Simulation summary

monoclinic K₂PbSnGeTe₄ (No. 8)
functional: mBEEF
calculated VBM–CBM gap: 0.94 eV

monoclinic CuAg₂NbS₃Te (No. 8), 67% unlike-species pairs, Cm ordering
functional: GW (G0W0@r2SCAN)
calculated VBM–CBM gap: 2.48 eV

cubic Cs₂GeF₆ (No. 225)
functional: HISS
calculated VBM–CBM gap: 9.94 eV

In4NAs2Sb (P-4m2)
functional: GGA-PBEsol
calculated VBM–CBM gap: 0.00 eV

epsilon-Bi2O3 (Pccn), -3.6% biaxial strain in the (001) plane
functional: HSE12
calculated VBM–CBM gap: 3.27 eV
measured: unstrained Bi2O3 (P21/c): band gap 2.8 eV (approximate)

HfTi2Ga4 (Immm), at 8 GPa
functional: GGA-PBEsol
calculated VBM–CBM gap: 0.00 eV

trigonal Mg₃S₂Te (No. 164), uniaxial strain ε = -2% along [112̄0]
functional: r²SCAN
calculated VBM–CBM gap: 0.45 eV

orthorhombic La₃Fe₂Ge₂ (No. 71)
functional: r2SCAN+rVV10
calculated VBM–CBM gap: 0.00 eV

CaZrPb2O6 (P4mm), on the lattice of CaTiPb2O6
functional: SCAN
calculated VBM–CBM gap: 1.34 eV

tetragonal CsRbH₂ (No. 123)
functional: GW (G0W0@PBE)
calculated VBM–CBM gap: 4.46 eV

orthorhombic SiAs (No. 58), 8 GPa
functional: r²SCAN
calculated VBM–CBM gap: 0.00 eV
measured: SiAs (C2/m) at ambient pressure: band gap 1.45 eV (powder, diffuse reflectance)

KTaO3 (Pm-3m), +1% biaxial strain in the (110) plane, other dimensions held
functional: HSE06
calculated VBM–CBM gap: 3.43 eV
measured: unstrained KTaO3 (Pm-3m): band gap 3.5 eV (powder, diffuse reflectance)

monoclinic MgSbTe₂Br (No. 12)
functional: evGW@r2SCAN
calculated VBM–CBM gap: 2.21 eV

tetragonal La₃Zn₂N₃P₂ (No. 139)
functional: HSE06
calculated VBM–CBM gap: 0.00 eV

monoclinic C₂HgN₂Se₂ (No. 12), lattice parameters set to C₂HgN₂S₂ values
functional: HSE06+D3
calculated VBM–CBM gap: 2.88 eV

tetragonal HfTiNbSn (No. 99), (001) plane strained biaxially by -1.6%
functional: r²SCAN
calculated VBM–CBM gap: 0.00 eV

CsBiTe2 (R3m)
functional: LDA
calculated VBM–CBM gap: 1.04 eV

HfTe3Se (Ama2)
functional: rev-vdW-DF2
calculated VBM–CBM gap: 0.00 eV

tetragonal Mo₆AlSi (No. 123)
functional: GGA-PBEsol
calculated VBM–CBM gap: 0.00 eV

C28H24N2O4Te4 (P-1)
functional: rVV10
calculated VBM–CBM gap: 0.77 eV

FeMg5Cd (Ama2)
functional: GGA-PBEsol
remark: not the ground state
calculated VBM–CBM gap: 0.00 eV

Ti3CrTe6 (R-3)
functional: HSE06
remark: doubtful
calculated VBM–CBM gap: 0.00 eV

monoclinic Ag₂Al₂S₃Te (No. 5), uniaxial ε_[001] = +1.6%, ε⊥ = 0
functional: HSE06
calculated VBM–CBM gap: 2.60 eV

YScCTe (P63mc), on the lattice of YScCSe
functional: OFR2
calculated VBM–CBM gap: 0.00 eV

Ta2VWC3 (Cm)
functional: r²SCAN
calculated VBM–CBM gap: 0.00 eV

orthorhombic TiRuNi₃Al₃ (No. 38)
functional: r2SCAN+rVV10
calculated VBM–CBM gap: 0.00 eV

Lu3S4 (I-43d)
functional: HISS
calculated VBM–CBM gap: 0.00 eV

orthorhombic TaPt₂Ni (No. 59)
functional: HISS+SOC
calculated VBM–CBM gap: 0.00 eV

triclinic C₁₁H₁₇NO₃ (No. 1), uniaxial strain ε = -0.75% along [001]
functional: rVV10
calculated VBM–CBM gap: 4.24 eV

InAl2NAsP (Pm)
functional: HSE06
calculated VBM–CBM gap: 0.32 eV

triclinic Sr₂Te₃ (No. 2), lattice parameters set to Sr₂Se₃ values
functional: r²SCAN
calculated VBM–CBM gap: 0.50 eV

urea (CH4N2O) (P-421m)
functional: HISS
calculated VBM–CBM gap: 7.49 eV
measured: optical gap 6.18 eV (optical data)